Simulation summary

With GGA-PBEsol, we obtain for N2NiSi (P3m1) a volumetric mass density of 4.898 g/cm^3, a ⟨dNN⟩ of 1.778 Å, a cell length a of 2.898 Å, a cell parameter along the c axis of 5.350 Å and a mean distance between the nickel site and the 4 closest atoms of 1.942 Å.

With GGA-PBEsol, we obtain for AgHoS2 (I41/amd) a volumetric mass density of 6.832 g/cm^3, a ⟨dNN⟩ of 2.677 Å, a cell length a of 5.347 Å, a cell parameter along the c axis of 11.46 Å and a mean distance between the sulfur site and the 6 closest atoms of 2.739 Å.

Calculations on BaCaO6Zr2 (Amm2) with GGA-PBE yield a volumetric mass density of 5.149 g/cm^3, a ⟨dNN⟩ of 2.161 Å, a cell length a of 8.327 Å, a unit cell dimension b of 5.885 Å, a cell parameter along the c axis of 6.000 Å and a mean distance between the calcium site and the 12 closest atoms of 2.933 Å.

With r²SCAN, we obtain for CdHgSe2 (P4/mmm) (started as Amm2) a volumetric mass density of 8.345 g/cm^3, a ⟨dNN⟩ of 2.858 Å, a cell length a of 4.049 Å, a cell parameter along the c axis of 5.716 Å and a shortest interatomic distance involving Hg of 2.858 Å.

Calculations on Sn3S4Se2 (P3m1) with rev-vdW-DF2 yield a volumetric mass density of 4.918 g/cm^3, a ⟨dNN⟩ of 2.635 Å, a cell length a of 3.746 Å, a cell parameter along the c axis of 17.85 Å and a mean distance between the tin site and the 6 closest atoms of 2.645 Å.

With GGA-PBEsol, we obtain for N2NbV (P-62m) a volumetric mass density of 7.448 g/cm^3, a ⟨dNN⟩ of 2.126 Å, a cell length a of 4.918 Å and a cell parameter along the c axis of 5.489 Å.

Calculations on Ge4PdPtTi2 (Pm) with GGA-PBE yield a volumetric mass density of 8.408 g/cm^3, a ⟨dNN⟩ of 2.603 Å, a cell length a of 5.725 Å, a unit cell dimension b of 3.698 Å, a cell parameter along the c axis of 6.416 Å and a cell angle beta (conventional cell) of 90.04 degrees.

Calculations on CsGeH6KO6 (R3) with r²SCAN yield a volumetric mass density of 3.457 g/cm^3, a ⟨dNN⟩ of 1.275 Å, a cell length a of 6.839 Å and a mean distance between the germanium site and the 6 closest atoms of 1.917 Å.

Calculations on HfO8Ti3 (P-4m2) with GGA-PBEsol yield a volumetric mass density of 6.258 g/cm^3, a ⟨dNN⟩ of 1.934 Å, a cell length a of 3.418 Å, a cell parameter along the c axis of 10.22 Å and a mean distance between the titanium site and the 4 closest atoms of 1.919 Å.

Experimentally, Br2CoO2Sr2 (I4/mmm) has a = 4.089, c = 16.408 Å (powder X-ray diffraction). Calculations on Br2CoO2Sr2 (I4/mmm) with PBE+D3(BJ) yield a volumetric mass density of 5.260 g/cm^3, a ⟨dNN⟩ of 2.446 Å, a cell length a of 4.037 Å, a cell parameter along the c axis of 16.50 Å and a mean distance between the cobalt site and the 4 closest atoms of 2.019 Å.

Calculations on KGdIr2Se6 (P4/mmm) with GGA-PBE yield a volumetric mass density of 7.326 g/cm^3, a ⟨dNN⟩ of 2.660 Å, a cell length a of 4.809 Å, a cell parameter along the c axis of 10.34 Å and a mean distance between the selenium site and the 2 closest atoms of 2.555 Å.

When TaSi2 (P6222) is measured, the density is 9.1 g/cm³ (ceramic, 298 K). With GGA-PBEsol, we obtain for TaSi2 (I4/mmm) a volumetric mass density of 9.078 g/cm^3, a ⟨dNN⟩ of 2.670 Å, a cell length a of 3.259 Å, a cell parameter along the c axis of 8.168 Å and a shortest interatomic distance involving Ta of 2.683 Å.

Calculations on ZrWGe2Si2 (C2) with r²SCAN yield a volumetric mass density of 8.295 g/cm^3, a ⟨dNN⟩ of 2.572 Å, a cell length a of 4.902 Å, a unit cell dimension b of 8.940 Å, a cell parameter along the c axis of 4.992 Å and a cell angle beta (conventional cell) of 119.3 degrees.

With GGA-PBE, we obtain for CPRu (Pmm2) a volumetric mass density of 6.771 g/cm^3, a ⟨dNN⟩ of 1.812 Å, a cell length a of 2.886 Å, a unit cell dimension b of 5.065 Å, a cell parameter along the c axis of 4.834 Å and a mean distance between the ruthenium site and the 2 closest atoms of 2.138 Å.

With GGA-PBEsol, we obtain for FHSr (F-43m) (-0.75% biaxial strain in the (001) plane) a volumetric mass density of 3.755 g/cm^3, a ⟨dNN⟩ of 2.491 Å, a smallest first-neighbour distance of strontium of 2.491 Å, a distance from Sr to its farthest first-shell neighbor of 2.491 Å and an ε⊥ (normal to the (001) plane) of 0.525 %.

Experiment gives Ni5Th (P6/mmm) a = 4.92, c = 3.99 Å (Zn5Ca type). Calculations on Ni5Th (P6/mmm) with GGA-PBEsol yield a volumetric mass density of 10.79 g/cm^3, a ⟨dNN⟩ of 2.484 Å, a cell length a of 4.870 Å, a cell parameter along the c axis of 3.935 Å and an average distance from the Ni site to the atoms in its nearest-neighbour shell of 2.424 Å.